## triclinic ordered Mo0.75W0.25O3 [P1, no. 1]
BEEF-vdW results
V/N: 14.2 A^3/atom

## LiMnCl6 [C2/m]
rVV10 results
net magnetic moment μ: 0.25 μB/atom

## stibnite (antimony(III) sulfide), +1% axial strain in the [001] direction
PBEsol+D3(BJ) results
calculated band gap Eg: 1.25 eV
expt.: unstrained Sb2S3 (antimonite, Pnma): band gap 1.7 eV

## NaTlAu2Te2 [P-3m1]
PET-OMAD-S (machine-learned potential) results
E_f: -0.28 eV per atom

## BaHfSbP [Cm]
DFT (PBEsol) results
V/N: 27.1 A^3/atom

## orthorhombic K5H4Cl [Immm, no. 71]
r2SCAN meta-GGA results
V/N: 25.0 A^3/atom

## tetragonal KNa2CuO2 [I4mm, no. 107]
DFT (PBEsol) results
lowest q = 0 optical phonon frequency ν_opt (minus sign if imaginary): 92.86 cm-1

## orthorhombic Pt5IrSi3 [Amm2, no. 38]
PET-OMat-S (machine-learned potential) results
V/N: 14.9 A^3/atom

## antiferrodistortive strontium titanium oxide
DFT (PBEsol) results
remark: without LO-TO splitting
ω_max(Γ): 820 cm-1
expt.: SrTiO3 (cubic perovskite, Pm-3m): highest zone-centre phonon 544 cm⁻¹ (single crystal, 300 K, infrared ellipsometry)

## orthorhombic NbNi [Pmma, no. 51]
HSE06 hybrid DFT results
remark: without LO-TO splitting
ω_max(Γ): 250 cm-1

## orthorhombic ordered Hg0.5Zn0.5S [Pna21, no. 33]
Stillinger-Weber (force field) results
bulk modulus: 70 GPa

## tetragonal ordered Sr0.8Ca0.2O [I4/m, no. 87]
r2SCAN meta-GGA results
harmonic mean of the directional hole effective masses: 0.906 m_0